Calculated properties

Calculations on TiPtNiGa in F-43m with LDA (VWN) yield a density of states within about 0.2 eV of the Fermi energy of 0.834 states/eV per atom and a mean Fermi speed of 2.819 10⁵ m/s.
Calculations on Sr2InBi5 intermetallic in I4/mmm (started as I4/mmm) with HSE06 yield a density of states within about 0.2 eV of the Fermi energy of 0.507 states/eV per atom.
Calculations on Rh6NiCu intermetallic in C2/m with PBEsol yield a density of states within about 0.2 eV of the Fermi energy of 1.308 states/eV per atom, a spin polarization near the Fermi level of -4.75 % and a max. atomic spin moment ms of 0.486 μB.
With r2SCAN+rVV10, we obtain for Y2Co5P2 in P4/mmm (remark: doubtful) a density of states within about 0.2 eV of the Fermi energy of 0.384 states/eV per atom.
With r2SCAN+rVV10, we obtain for SnTiSe3Te in Cm a density of states within about 0.2 eV of the Fermi energy of 0.177 states/eV per atom.
Calculations on titanium vanadium boride (TiVB6) in Cm with r²SCAN yield a density of states within about 0.2 eV of the Fermi energy of 0.214 states/eV per atom.
Calculations on AgZn5 intermetallic in Cmmm (+2.4% biaxial strain in the (001) plane) with r²SCAN yield a density of states within about 0.2 eV of the Fermi energy of 0.271 states/eV per atom and an average in-plane stress (σxx + σyy)/2 (tensile > 0) of 1.493 GPa.
Calculations on AsTe in Fm-3m (+1.2% shear strain between [001] and [110]) with v2-sregTM yield a density of states within about 0.2 eV of the Fermi energy of 0.511 states/eV per atom and a mean Fermi speed of 15.25 10⁵ m/s.
Calculations on Co2Pt4AuCu in P4mm (+1.5% biaxial strain in the (110) plane) with r²SCAN yield a density of states within about 0.2 eV of the Fermi energy of 0.722 states/eV per atom, a spin polarization near the Fermi level of -50.04 %, a max. atomic spin moment ms of 2.253 μB, a ΔE vs. the undeformed cell of 3.304 meV atom⁻¹ and an average in-plane stress (σxx + σyy)/2 (tensile > 0) of 2.167 GPa.
Calculations on Heusler TiCo2Al in Fm-3m (+3% uniaxial strain along [001], other dimensions held) with LDA yield a density of states within about 0.2 eV of the Fermi energy of 0.870 states/eV per atom, a mean Fermi speed of 2.389 10⁵ m/s, a spin polarization near the Fermi level of 7.75 % and a max. atomic spin moment ms of 0.160 μB. Experimentally, unstrained TiCo2Al (Fm-3m) has an ordered moment of 0.35 μB (for Co).
With PBEsol, we obtain for NiAl4 in I4/m (+1.2% biaxial strain in the (001) plane) a density of states within about 0.2 eV of the Fermi energy of 0.424 states/eV per atom, a ΔE vs. the undeformed cell of 2.200 meV atom⁻¹ and an average in-plane stress (σxx + σyy)/2 (tensile > 0) of 1.940 GPa.
With r2SCAN+SOC, we obtain for Ag7Al intermetallic in P-1 a density of states within about 0.2 eV of the Fermi energy of 0.262 states/eV per atom.
With HISS, we obtain for MnPtCu2 intermetallic in P4/mmm (at 5 GPa) a density of states within about 0.2 eV of the Fermi energy of 0.148 states/eV per atom, a spin polarization near the Fermi level of -3.94 % and a max. atomic spin moment ms of 4.396 μB.
With PBEsol+SOC, we obtain for L21 MnCo2Al (-1.5% biaxial strain in the (001) plane) a density of states within about 0.2 eV of the Fermi energy of 0.528 states/eV per atom, a max. atomic spin moment ms of 2.580 μB and a largest single-atom μ_orb (magnitude) of 0.015 μB.
Calculations on vanadium nitride (V4N) in Pm-3m (+0.5% biaxial strain in the (110) plane) with MVS yield a density of states within about 0.2 eV of the Fermi energy of 1.141 states/eV per atom.
Calculations on Mg3Y3PtAuAl in P-6 with WC (remark: doubtful) yield a density of states within about 0.2 eV of the Fermi energy of 0.821 states/eV per atom.